Calculated properties

When Na6SbBi (space group P-6m2) (-0.5% uniaxial strain along [1-100]) is calculated with LDA, the volume is 28.3 Å³ per atom.
When hexagonal TiNbAlC (space group P63mc, hexagonal) is calculated with PET-MAD-S 1.6 (machine-learned potential), the volume is 14.1 Å³ per atom.
We ran LDA on TlGaSSe (space group P-6m2) and found that its volume is 24.9 Å³ per atom.
When hexagonal SiSn (space group P63mc, hexagonal) (+2% uniaxial strain along [1-100]) is calculated with GFN1-xTB (tight binding), the volume is 27.7 Å³ per atom.
We ran PBEsol on rhombohedral Al2AsSb (space group R3m, rhombohedral) and found that its volume is 26.0 Å³ per atom.
We ran GFN1-xTB (tight binding) on rhombohedral Ga3Al2PAs4 (space group R3m, rhombohedral) (+1% uniaxial strain along [0001]) and found that its volume is 22.9 Å³ per atom.
When orthorhombic Fe2CoNi (space group Pmmm, orthorhombic) is calculated with PBEsol, the volume is 10.8 Å³ per atom.
When orthorhombic VMo2IrO8 (space group Imm2, orthorhombic) (at 10 GPa) is calculated with r2SCAN, the volume is 10.2 Å³ per atom.
In experiments on unstrained InP (F-43m), the volume is 25.03 Å³/atom (diffraction). When InP (-2% biaxial strain in the (001) plane) is calculated with PBEsol, the volume is 24.8 Å³ per atom.
We ran PBEsol on monoclinic Ge2STe (space group Cm, monoclinic) (-2% biaxial strain in the (001) plane) and found that its volume is 22.1 Å³ per atom.
We ran PBEsol on RuNb2WC4 (space group Pmm2) and found that its volume is 10.6 Å³ per atom.
We ran PBE on trigonal CrMnAs2 (space group P-3m1, trigonal) and found that its volume is 16.1 Å³ per atom.